## V4Se3Te5 (P3m1)
LDA results
DOS near E_F (about ±0.4 eV): 0.774 states/eV per atom
spin polarization near E_F: -8.48 %
largest on-site spin moment: 0.545 μB

## t-zirconia
PBE0 results
computed bandgap energy: 6.49 eV
experiment: band gap = 5.8 eV (tetragonal)

## TiCr3N4 (Pm-3m)
AM05 results
volume per atom: 8.7 Å^3/atom

## ZrSeTe, sheet
PW91 results
remark: doubtful
EA: 5.31 eV

## AgCuSn2 (P-3m1)
SevenNet-0 (machine-learned potential) results
VRH shear modulus G: 11.12 GPa
Hill-averaged Young's modulus: 31.51 GPa
c11: 83.21 GPa
c12: 69.33 GPa
c13: 47.75 GPa
c33: 79.39 GPa

## CdHgS2 (Pmm2), -3% biaxial strain in the (100) plane
PBE results
ΔE vs. the undeformed cell: 12.54 meV atom⁻¹
average in-plane stress (tensile positive): -2.410 GPa

## MnFeNi2 (Pmmm), -2.4% biaxial strain in the (001) plane
PBEsol results
DOS near E_F (about ±0.4 eV): 0.981 states/eV per atom
largest on-site spin moment: 2.614 μB
ΔE vs. the undeformed cell: 17.68 meV atom⁻¹
average in-plane stress (tensile positive): -11.12 GPa

## GaAlN2 (Cm)
PBEsol results
average of the 4 shortest interatomic distances from the Ga site: 1.945 Å

## lithium lanthanum tungstate (I-4)
PBEsol results
formation energy from the elements: -2.56 eV/atom

## β-silicon nitride, +2% biaxial strain in the (0001) plane
HSE06@PBE results
computed minimum vertical band gap: 6.040 eV
experiment: unstrained Si3N4 (cubic spinel, Fd-3m): band gap = 4.8 eV (powder, soft X-ray absorption and emission spectroscopy)

## Pd2Te2SeS (P3m1)
PBE+D3(BJ) results
volume per atom: 20.6 Å^3/atom

## ZnSiN2 (R3m), +0.5% biaxial strain in the (0001) plane
MACE-MPA-0 (machine-learned potential) results
ΔE vs. the undeformed cell: 0.617 meV atom⁻¹
average in-plane stress (tensile positive): 1.812 GPa

## TiS2, sheet
rev-vdW-DF2 results
remark: doubtful
WF: 5.91 eV

## rocksalt rubidium bromide (Fm-3m)
HSE06@PBE results
computed bandgap energy: 5.47 eV
experiment: band gap = 7.2 eV (rock salt, mostly low-temperature values)

## Fe2Au3C (P4332)
PBE results
magnetization M: 0.94 μB/atom

## Ba2AlPSe6 (P4/mmm)
PBE results
volume per atom: 25.9 Å^3/atom